DFT results

Q: What does DFT-PBEsol give for AlInS3 [No. 161]?
A: The bulk modulus is 89 GPa.

Q: What does DFT (r2SCAN) give for the (11-20) facet of ordered Sn0.5Ge0.5 [No. 156] (film thickness: 8.6 Å, termination: H)?
A: The electron affinity is 3.83 eV.

In experiments on undoped TiO2 (anatase, I41/amd), the band gap is 3.25 eV.
Task: estimate the DFT-PBEsol result for Hf at the Ti position in anatase TiO2 (1 out of 10).
Answer: computed widest gap near the Fermi level 2.191 eV and computed gap between filled and empty levels 2.191 eV

Experimentally, bulk ZrBaO3 (cubic perovskite, Pm-3m) has a smallest direct gap of 4.86 eV (UV-visible transmittance).
Task: estimate the DFT-PBE result for the (100) facet of ZrBaO3 [No. 140] (9.0 Å slab).
Answer: computed smallest direct gap 3.697 eV

Q: What does DFT (r2SCAN) give for Ga at the Al position in AlNaSi [No. 129] (1 out of 8)?
A: The lattice constant a is 4.110 Å, the lattice constant c is 7.303 Å, the mean distance from the doped site to its 4 nearest neighbours is 2.566 Å and the change in volume per atom is 0.137 %.

In the lab, undoped GeS (orthorhombic layered, Pnma) shows a band gap of 1.69 eV (80 K, optical absorption).
Q: What does rVV10 give for Se at the S position in α-GeS (1 out of 16)?
A: The computed widest gap near the Fermi level is 1.312 eV and the computed gap between filled and empty levels is 1.312 eV.

Q: What does PBEsol+D3 give for the (100) facet of In3P2As [No. 119] (4.3 Å slab)?
A: The ionization energy is 5.22 eV.

Q: What does HSEsol give for the (11-20) facet of Al2NP [No. 156] (3.5 Å slab)?
A: The computed band gap is 3.56 eV.